AlScLu2O6 (space group P-6m2) was studied in MACE-MPA-0 (machine-learned potential), where its bulk modulus equals 162 GPa.
Within r2SCAN meta-GGA, AgAu2Zr5Hf (space group Fmm2) (+4.5% equibiaxial strain in (001)) is found to have a density of states within about 0.2 eV of the Fermi level of 0.640 states/eV per atom, an energy relative to the unstrained cell of 28.07 meV/atom and a mean in-plane stress, positive in tension of 4.614 GPa.
Within DFT (PBEsol), quartz (SiO2) (space group P3_221) (+1% equibiaxial strain in (0001)) (remark: without LO-TO splitting) is found to have a highest zone-center phonon frequency of 1143 cm-1. When unstrained SiO2 (P3221) is measured, the highest zone-centre phonon is 1157 cm⁻¹ (1.5 K, infrared reflectivity fit).
Within DFT (PBE), Pd2Ge (space group P6_3/mmc) is found to have a density of states within about 0.2 eV of the Fermi level of 0.565 states/eV per atom.